First-principles data

Calculations on ordered Ta1.5Nb0.5O5 (space group Cm) with DFT (r2SCAN) yield a lattice constant a of 7.687 angstrom, a lattice parameter b of 7.725 angstrom, a c-axis lattice parameter of 6.810 angstrom, a ρ of 6.814 g cm⁻³, a mean nearest-neighbour distance of 1.932 angstrom and a conventional unit-cell parameter β of 106.5 deg.
With rev-vdW-DF2, we obtain for Pb2SeBr2 (space group R-3m) (-2.4% uniaxial strain along [1-100]) a V/N of 32.6 A^3/atom.
Calculations on a sheet of NpSO5 (+1.2% biaxial strain in its plane) with hybrid DFT (HSE06) yield a net spin moment of 0.14 μ_B/atom.
With MS2, we obtain for VNi2Ga (space group P4/mmm) a V/N of 11.6 A^3/atom. Experimentally, VNi2Ga (Fm-3m) has a volume of 12.23 Å³/atom (diffraction).